DFT results

hybrid DFT (HSE06) predicts that L12 PtPd₃ (remark: doubtful) has a mean magnitude of the group velocity on the Fermi surface of 3.056 10⁵ m/s. hybrid DFT (HSE06) predicts that Cd₆HgTe₇ (cadmium mercury telluride) in R3m has a computed minimum direct band gap of 1.083 eV. DFT (PBEsol) predicts that SnGe5Si2 in Cmm2 has an electronic DOS in a window of about ±0.2 eV centered on the Fermi energy of 0.030 states/eV per atom. hybrid DFT (HSE06) gives Sr₂ZrTiO₆ (strontium zirconium titanium oxide) in C2/m an enthalpy of formation of -3.4 eV/atom. Experimentally, unstrained Ga2Se2Te (I41md) has a volume of 28.26 Å³/atom (diffraction). DFT-LDA gives Ga₂Se₂Te in R3̄m (-0.5% biaxial strain in the (0001) plane) a volume per atom of 22 Å³ per atom. DFT (r2SCAN) gives the Ti-Nb-Co compound Ti₄NbCo in P4/mmm (+6.75% shear strain between [001] and [100]) an electronic DOS in a window of about ±0.2 eV centered on the Fermi energy of 1.028 states/eV per atom, a DOS spin polarization near E_F of 2.53 %, an E_strain of 12.70 meV per atom and a τ_shear of 3.693 GPa. PET-MAD-S 1.6 (machine-learned potential) predicts that BeZn4Se5 in I-4m2 has a bulk elastic modulus of 63 GPa. EAM (force field) predicts that B11 TiAg in P4/nmm (+1.2% shear strain between [100] and [001]) has an E_strain of 0.394 meV per atom and a τ_shear of 0.569 GPa.